| Crystal | Space group | System | Functional | Remark | Result | measured |
|---|---|---|---|---|---|---|
| monoclinic AlWO4 | Cm | - | SCAN | - | theoretical band gap 0.00 eV | - |
| orthorhombic Au2Pd | Cmcm | - | DFT (PBEsol) | - | average DOS within approximately ±0.4 eV of the Fermi level 0.388 states/eV per atom; energy difference ΔE with respect to the I4/mmm ordered configuration -15.72 meV per atom | - |
| cubic AuCr2Se4 | Fd-3m | - | PET-OMat-S (machine-learned potential) | - | B0 70 GPa | - |
| rhombohedral AgV6Se8 | R-3 | - | DFT (PBEsol) | - | B0 77 GPa | - |
| SrCaIr2Al6 | Amm2 | - | r2SCAN+rVV10 | - | enthalpy of formation -0.54 eV/atom | - |
| cubic AlPt2Ti | Fm-3m | - | HSEsol | - | volume 14.8 Å³ per atom | - |
| SnSi4C | P3m1 | - | HSE06 hybrid DFT | - | average DOS within approximately ±0.4 eV of the Fermi level 0.151 states/eV per atom | - |
| Sn2S3Se | - | sheet | GLLB-SC | - | mh* (harmonic average over directions) 0.381 mₑ | - |
| tetragonal GaNi2Mo | P4/mmm | - | r2SCAN meta-GGA | - | average DOS within approximately ±0.2 eV of the Fermi level 0.777 states/eV per atom; average band velocity magnitude at EF 3.918 10⁵ m/s | - |
| tetragonal HgMgBa6 | I4/mmm | - | r2SCAN meta-GGA | - | volume 52.6 Å³ per atom | - |
| rhombohedral Cu4BaAs2 | R-3m | - | r2SCAN meta-GGA | - | average DOS within approximately ±0.2 eV of the Fermi level 0.220 states/eV per atom | - |
| monoclinic CoAl7MoNb2 | Cm | - | r2SCAN+rVV10 | - | enthalpy of formation -0.28 eV/atom | - |
| Cd4Hg6TeS3Se6 | Pm | - | MACE-MPA-0 (machine-learned potential) | - | isotropic shear modulus μ (Hill approximation) 12.85 GPa; aggregate Young's modulus Y (VRH) 34.80 GPa; ν (Hill average) 0.354; vL (polycrystal) 2.961 km/s; transverse wave speed cT in a polycrystalline solid 1.409 km/s; Debye temperature from elastic constants 151.6 K | - |
| triclinic Hg3STe2 | P1 | - | r2SCAN meta-GGA | - | enthalpy of formation -0.16 eV/atom | - |
| Li3LaSb2 | P-3m1 | - | DFT (PBEsol) | - | volume 22.3 Å³ per atom | - |
| wadsleyite (Mg2SiO4) | Imma | +2.4% biaxial strain in the (001) plane | r2SCAN meta-GGA | - | volume 9.9 Å³ per atom | unstrained Mg2SiO4 (Imma): volume = 9.61 Å³/atom (diffraction) |
| orthorhombic FeLaMg2Ba | Imma | Imma-ordered | r2SCAN meta-GGA | - | enthalpy of formation 0.24 eV/atom | - |
| monoclinic Cr2VTiN4 | Pm | - | OFR2 | doubtful: it includes the strain energy of another functional's geometry | energy difference ΔE with respect to the Pmmm ordered configuration -3.816 meV per atom | - |
| SiGe | I-4 | on the lattice of SiSn | r2SCAN meta-GGA | - | single-crystal elastic constant C44 45.39 GPa; ν (Hill average) -0.086; vL (polycrystal) 5.024 km/s; transverse wave speed cT in a polycrystalline solid 3.691 km/s; Debye temperature from elastic constants 395.6 K | - |
| monoclinic Ni8Pt2Mn | C2/m | - | r2SCAN meta-GGA | - | volume 11.8 Å³ per atom | - |
| monoclinic Mg6S5Se | C2/m | - | r2SCAN meta-GGA | - | transverse wave speed cT in a polycrystalline solid 4.339 km/s; Debye temperature from elastic constants 545.0 K | - |
| hexagonal close-packed titanium | - | +6.75% shear deformation between [0001] and [11-20] | r2SCAN meta-GGA | - | average band velocity magnitude at EF 2.943 10⁵ m/s; E_strain 12.73 meV per atom; stress in shear 3.342 GPa | - |
| rhombohedral Al4As3Sb | R3m | +2% strain applied along the [0001] axis | DFT (PBEsol) | - | effective mass of electrons 0.32 mₑ | - |
| cubic InFeMn6O2 | Fm-3m | biaxially strained by -1.2% in the (001) plane | SevenNet-0 (machine-learned potential) | - | E_strain 3.384 meV per atom; average in-plane stress (tensile positive) -2.753 GPa | - |
| tetragonal Cd7STe6 | I-4m2 | in the Hg7STe6 lattice | DFT (PBEsol) | - | effective mass of electrons 0.05 mₑ | - |
| stannite-type copper zinc germanium sulfide | - | - | vdW-DF-C09 | - | volume 18.7 Å³ per atom | - |
| AlTaO4 | P1 | - | r2SCAN meta-GGA | doubtful | effective mass of electrons 2.00 mₑ | - |
| rhombohedral Mo3Ti2 | R-3m | - | MACE-MPA-0 (machine-learned potential) | - | volume 15.9 Å³ per atom | - |
| Ni3Pt4Cu | P4/mmm | at 5 GPa | r2SCAN meta-GGA | - | net magnetic moment μ 0.51 μB per atom | - |
| orthorhombic manganese tetraboride | Pnnm | +0.75% strain applied along the [100] axis | r2SCAN meta-GGA | - | length of lattice vector a 4.630 Å; unit-cell parameter b 5.330 Å; lattice constant c 2.932 Å; theoretical density 4.507 g/cm3; mean nearest-neighbour (NN) spacing 1.769 Å; minimum distance from B to its nearest neighbors 1.710 Å | unstrained MnB4 (monoclinic): density = 4.45 g/cm³ (theoretical density from lattice) |
| trigonal Al2CuRh3 | P3m1 | - | r2SCAN meta-GGA | - | B0 189 GPa | - |
| trigonal Nb2SrS6 | P-31m | - | DFT (PBEsol) | - | enthalpy of formation -1.11 eV/atom | - |